Task: estimate the SCAN result for Ge$_{4}$Si$_{5}$C$_{3}$ (space group P3m1) (at p = 6 GPa) (remark: doubtful).
Answer: electronic DOS in a window of about ±0.4 eV centered on the Fermi energy 0.127 states/eV per atom

Task: estimate the DFT-PBEsol result for EuSrTi$_{2}$O$_{6}$ (space group I$\bar{4}$2m) ((100) plane strained biaxially by +2%).
Answer: average volume per atom 12.0 Å³ per atom

Task: estimate the DFT-PBE result for Ta$_{2}$VC$_{3}$ (space group P$\bar{3}$m1) (uniaxially strained by -2.4% along [0001]).
Answer: average volume per atom 10.4 Å³ per atom

Q: What does DFT-PBEsol give for Ta$_{2}$NbCo$_{9}$ (space group P4/mmm)?
A: The ΔE$_{f}$ is -0.25 eV atom⁻¹.

Q: What does DFT-r2SCAN give for V$_{2}$Ni (space group Fm$\bar{3}$m) (at p = 6 GPa)?
A: The electronic DOS in a window of about ±0.2 eV centered on the Fermi energy is 1.736 states/eV per atom and the average electron speed at the Fermi level is 2.465 10⁵ m/s.

Q: What does PET-OMat-S (machine-learned potential) give for Bi (space group P4/nmm)?
A: The average volume per atom is 35.2 Å³ per atom.
When Bi (R-3m) is measured, the volume is 35.07 Å³/atom (78 K, diffraction).

Q: What does DFT-r2SCAN give for ScCu$_{2}$ (space group P6/mmm) (at p = 3 GPa)?
A: The length of lattice vector a is 4.160 Å, the c-axis lattice parameter is 2.989 Å, the ρ$_{calc}$ is 6.380 g/cc, the mean nearest-neighbor separation is 2.544 Å and the avg. NN distance at the Cu site (11 neighbors) is 2.741 Å.

Task: estimate the DFT-PBEsol result for Li$_{2}$NiAlO$_{4}$ (space group C2/m) ((001) plane strained biaxially by -1.5%).
Answer: average volume per atom 8.0 Å³ per atom